Computed values

crystal & symmetry & system & measured & theory & remark & result \\
\hline
NaLiMn2O4 & Pmm2, no. 25 & - & - & DFT-PBEsol & - & largest local spin magnetic moment μ_spin 3.600 Bohr magnetons \\
SrPbTi2O6 & P4/mmm, no. 123 & - & - & SCAN & - & formation energy per atom -3.06 eV per atom \\
In2AlP2As & P3m1, no. 156 & - & - & DFT-PBEsol & - & Debye temperature from elastic constants 315.2 K \\
Ba2AlTaO6 & P4/mmm, no. 123 & - & - & MACE-MPA-0 (machine-learned potential) & - & arithmetic mean of the Voigt and Reuss shear moduli 96.43 GPa; VRH-averaged elastic modulus E 237.7 GPa; C11 284.6 GPa; C12 96.77 GPa; C13 100.2 GPa; C33 191.4 GPa \\
Fe4PtNi3 & Cmmm, no. 65 & -1% strain applied along the [010] axis & - & MACE-MPA-0 (machine-learned potential) & - & strain energy per atom 0.683 meV/atom; σ (uniaxial, tension positive) -1.781 GPa \\
AgP2 & P21/c & +2% biaxial strain in the (001) plane & - & DFT-PBEsol & - & mh* (harmonic average over directions) 0.261 m0; strain energy per atom 5.018 meV/atom; average in-plane stress (σxx + σyy)/2 (tensile > 0) 2.164 GPa \\
La4Y2O9 & R3, no. 146 & - & - & DFT-PBEsol & - & lattice constant a 6.620 Å; cell parameter along the c axis 17.88 Å; density 6.442 g/cc; avg. NN distance rNN 2.326 Å \\
Hf3Al3C5 & P63/mmc & - & - & DFT-PBE & - & lattice constant a 3.328 Å; cell parameter along the c axis 27.49 Å; density 8.521 g/cc; avg. NN distance rNN 2.134 Å; shortest C nearest-neighbour distance 1.922 Å; longest C–X distance (X = first-shell neighbor) 2.354 Å \\
Ti3NbO8 & P2/m, no. 10 & (100) plane strained biaxially by -3% & - & DFT-PBE & doubtful & longest O–X distance (X = first-shell neighbor) 2.029 Å \\
rock-salt SnTe & Fm-3m & - & volume 31.45 Å³/atom (diffraction) & DFT-PBEsol & - & average volume per atom 31.1 Å³ per atom \\
MoSe2 & - & isolated sheet, using the MoS2 cell parameters & - & HSE06@PBE & - & calculated Eg (direct) 2.591 eV \\
In2AlN3 & I-4m2 & - & - & DFT (LDA) & - & bulk elastic modulus 157 GPa \\
Zr2Ti3N5 & C2/m & +2% uniaxial strain along [001] & - & DFT-PBEsol & - & calculated energy band gap 0.00 eV \\
Be7HgSe6Te2 & Amm2 & - & - & PET-OMAD-S (machine-learned potential) & - & formation energy per atom -0.59 eV per atom \\
Y3Pd4 & R-3 & - & - & DFT (r2SCAN) & - & lattice constant a 13.20 Å; cell parameter along the c axis 5.727 Å; density 7.980 g/cc; avg. NN distance rNN 2.849 Å \\
ordered Ge1.5Si1.5N4 & Pm, no. 6 & - & - & mBJ & - & calculated Eg (direct) 4.302 eV \\